DFT results

Crystal & Symmetry & Case & Functional & Remark & Atomic volume [Å3/atom] & experimental value \\
\hline
CaNdV2O5 & P4/mmm & - & PET-OMat-S (machine-learned potential) & - & 13.0 & - \\
SnSi11 & P-4m2 & - & DFT (r2SCAN) & - & 21.2 & - \\
Nb$_{2}$Si$_{3}$C$_{3}$Sn$_{2}$ & R3m & - & DFT (r2SCAN) & - & 15.6 & - \\
ordered Cd$_{0.5}$Zn$_{0.5}$Se$_{0.5}$Te$_{0.5}$ & Pm & (001)-plane biaxial strain: +1% & DFT-PBE & - & 29.9 & - \\
magnesium monosulfide & P6$_{3}$mc & (0001)-plane biaxial strain: -2% & PBE+D3(BJ) & - & 21.7 & unstrained MgS (Fm-3m): volume = 17.61 Å³/atom (diffraction) \\
ordered Ba$_{0.5}$Sr$_{0.5}$TiO$_{3}$ & Amm2 & (010)-plane biaxial strain: +0.5% & rigid-ion Morse (force field) & doubtful & 12.5 & - \\
TlSe-type InGaTe2 & I4/mcm & - & rev-vdW-DF2 & - & 29.9 & - \\
ceric oxide & I4$_{1}$/amd & - & DFT (r2SCAN) & - & 18.0 & CeO2 (Fm-3m): volume = 13.18 Å³/atom (298 K, diffraction) \\